DFT results

Task: estimate the PBEsol+D3 result for Al2 As3 Ga1 (P3m1).
Answer: cell volume per atom 22.6 Å3/atom

Q: What does r2SCAN give for Co1 Ge1 Mn1 (P63/mmc) (remark: doubtful)?
A: The cell volume per atom is 12.7 Å3/atom.

Q: What does MACE-MPA-0 (machine-learned potential) give for Ge1 Hf2 O8 Zr1 (Amm2)?
A: The cell volume per atom is 11.3 Å3/atom.

Task: estimate the optB88-vdW result for 2H-SiC (P63mc) (at 10 gigapascals).
Answer: cell volume per atom 10.3 Å3/atom
Experiment gives SiC (P63mc) at ambient pressure a volume of 10.34 Å³/atom (diffraction).

Task: estimate the GFN1-xTB (tight binding) result for In1 P1 ((001) plane strained biaxially by +1%).
Answer: cell volume per atom 26.9 Å3/atom
In experiments on unstrained In1 P1 (F-43m), the volume is 25.27 Å³/atom (diffraction).

Q: What does MACE-MPA-0 (machine-learned potential) give for N5 Ti4 V1 (R-3m) ((11-20) plane strained biaxially by +1.5%)?
A: The cell volume per atom is 9.5 Å3/atom.

Task: estimate the PET-OMat-S (machine-learned potential) result for Al6 Mo1 Ti2 (C222).
Answer: cell volume per atom 16.3 Å3/atom

Task: estimate the r2SCAN result for rhombohedral BaTiO3.
Answer: cell volume per atom 13.0 Å3/atom
In experiments on it, the volume is 12.83 Å³/atom (diffraction).

Q: What does MACE-MPA-0+D3(BJ) (machine-learned potential) give for Bi1 Hf1 Li1 O6 Ti1 (F-43m)?
A: The cell volume per atom is 12.5 Å3/atom.

Q: What does PET-OMat-S (machine-learned potential) give for CoAl (P-6m2)?
A: The cell volume per atom is 12.3 Å3/atom.

Task: estimate the PBE result for CsCl-type ZnPd.
Answer: cell volume per atom 14.5 Å3/atom
As measured, ZnPd (P4/mmm) has a volume of 14.06 Å³/atom (diffraction).

Q: What does MACE-MPA-0 (machine-learned potential) give for KInClBr (P4mm) (+1% biaxial strain in the (100) plane)?
A: The cell volume per atom is 31.5 Å3/atom.

Task: estimate the PET-OMAD-S (machine-learned potential) result for Mo1 Si4 Ti2 V1 (Pmm2) ((010) plane strained biaxially by -3%).
Answer: cell volume per atom 13.5 Å3/atom

Q: What does PBE give for beta-Si3N4?
A: The cell volume per atom is 10.6 Å3/atom.
In the lab, Si3N4 (P63/m) shows a volume of 10.39 Å³/atom (200 K, diffraction).

Task: estimate the PET-OMat-S (machine-learned potential) result for Mn2InP3 (P-6m2) (at 9 GPa).
Answer: cell volume per atom 14.3 Å3/atom

Q: What does r2SCAN give for Al2 As1 In2 Sb3 (Pmm2)?
A: The cell volume per atom is 30.4 Å3/atom.

Task: estimate the CHGNet 0.3.0+D3(BJ) (machine-learned potential) result for spinel MnO2.
Answer: cell volume per atom 11.5 Å3/atom
Measurements on MnO2 (P42/mnm) find a volume of 9.30 Å³/atom (diffraction).

Task: estimate the LDA result for Cd8Se3Te5 (Pm) (Pm order with 33% unlike pairs).
Answer: cell volume per atom 30.9 Å3/atom

Q: What does SevenNet-l3i5 (machine-learned potential) give for Ga4 O4 Se1 Te1 (Cmmm)?
A: The cell volume per atom is 13.5 Å3/atom.

Q: What does PBEsol give for Cd1 Mg1 S4 Zn2 (P3m1) ((0001) plane strained biaxially by +2%)?
A: The cell volume per atom is 21.9 Å3/atom.

Q: What does PBE give for ordered CoGa0.5Al0.5 (P4/mmm)?
A: The cell volume per atom is 11.9 Å3/atom.

Task: estimate the PET-OMAD-S (machine-learned potential) result for Li1 Nb1 Se3 (R-3c).
Answer: cell volume per atom 22.0 Å3/atom

Q: What does r2SCAN give for Ba1 Ca1 Hf2 O6 (Amm2)?
A: The cell volume per atom is 13.9 Å3/atom.

Q: What does PBEsol give for Li1 Mg2 Mn3 O8 (R3m) ((0001) plane strained biaxially by -2.4%)?
A: The cell volume per atom is 9.5 Å3/atom.

Q: What does GFN1-xTB (tight binding) give for C1 Si3 Sn4 (P3m1)?
A: The cell volume per atom is 23.4 Å3/atom.

Task: estimate the LDA result for Fe1 H1 I1 (P63/mmc) (remark: not the ground state).
Answer: cell volume per atom 17.4 Å3/atom

Task: estimate the PET-OMat-S (machine-learned potential) result for SnPb2Ge3 (I-4m2).
Answer: cell volume per atom 32.3 Å3/atom

Task: estimate the PBE result for ordered In0.875Ga0.125As (Pm) ((001) plane strained biaxially by -0.75%).
Answer: cell volume per atom 28.9 Å3/atom

Task: estimate the SevenNet-l3i5 (machine-learned potential) result for Al2 C4 Ta3 Ti3 (P-3m1).
Answer: cell volume per atom 13.1 Å3/atom

Q: What does MACE-MPA-0 (machine-learned potential) give for B3 In1 P4 (R3m) (at 3 gigapascals)?
A: The cell volume per atom is 14.0 Å3/atom.

Task: estimate the PET-OMat-S+D3(BJ) (machine-learned potential) result for S3 Sn1 Zn1 (P3m1) (P3m1 symmetry prior to optimization).
Answer: cell volume per atom 22.3 Å3/atom

Task: estimate the LAK result for rhombohedral BiAlO3.
Answer: cell volume per atom 11.4 Å3/atom